YAgGe in P-62m; PET-MAD-S 1.6 (machine-learned potential); elastic modulus C44: 57.55 GPa; polycrystalline Poisson's ratio ν (Hill average): 0.254; polycrystalline longitudinal sound velocity: 4.548 km s⁻¹; polycrystalline shear wave velocity: 2.611 km s⁻¹; Debye temperature (elastic): 314.6 K
monoclinic TiHfO₄ in C2, no. 5; GGA-PBEsol; V/N: 12.6 Å3/atom
cubic PtYSb in F-43m, no. 216; PW91 (remark: without LO-TO splitting); highest optical phonon frequency at Γ: 174 cm^-1
cubic ScB₁₂; GGA-PBEsol; V/N: 7.7 Å3/atom [measured: volume = 7.80 Å³/atom (diffraction)]
tetragonal SnHf₂Sr₃O₉ in P4/mmm, no. 123; GGA-PBEsol; mass density: 7.165 g/cm^3; mean nearest-neighbor separation: 2.206 Å; lattice parameter a: 4.092 Å; unit cell dimension c: 12.21 Å; average distance from the Hf site to its 6 nearest neighbors: 2.045 Å
cubic SnRb₄S₄ in P-43m, no. 215, with the lattice vectors of Cs₄SnS₄; DFT-LDA; incompressibility: 11 GPa
monoclinic Sn₅Sb in Cm, no. 8, +3.38% shear, axes [010] and [100]; GGA-PBE; DOS within ~0.2 eV of E_F: 0.521 states/eV per atom; elastic strain energy: 2.084 meV atom⁻¹; tangential stress: 0.610 GPa
trigonal Zn₄MnS₅ in P3m1, no. 156, biaxial ε_∥ = -1.6%, (11-20) plane; GGA-PBEsol; hole conductivity effective mass (directional harmonic mean): 0.684 m₀; maximum spin magnetic moment on a single atom: 4.444 Bohr magnetons
orthorhombic AuAgTe in Fddd, no. 70; GGA-PBEsol; theoretical bandgap energy: 0.00 eV
Pu2C3-type La₂C₃; GGA-PBE; DOS within ~0.4 eV of E_F: 0.669 states/eV per atom
monoclinic MoWO₆ in P2₁, no. 4, biaxial ε_∥ = +1.6%, (001) plane; GGA-PBEsol; elastic strain energy: 1.033 meV atom⁻¹; average in-plane normal stress (+ tensile, − compressive): 0.498 GPa
orthorhombic PbSi₃CGe₃ in Pmm2, no. 25; PW91 (remark: doubtful: it includes the strain energy of another functional's geometry); heat of formation: 0.31 eV/atom
tetragonal Ni₆SbTe₂ in I4mm, no. 107; PET-OMat-S (machine-learned potential); V/N: 15.4 Å3/atom
B2 ScMg, uniaxial strain ε = -1.6% along [110]; GGA-PBE; DOS within ~0.2 eV of E_F: 1.241 states/eV per atom; Fermi velocity averaged over the Fermi surface: 3.105 10⁵ m/s; elastic strain energy: 1.228 meV atom⁻¹; axial stress under uniaxial loading (tensile positive): -1.055 GPa
GeSi5N8 in Pm, +2% uniaxial strain along [010]; GFN1-xTB (tight binding); V/N: 11.7 Å3/atom
trigonal MoTa₅C₃N₃ in P3m1, no. 156, uniaxial strain ε = +2% along [11-20]; DFT-LDA; theoretical bandgap energy: 0.00 eV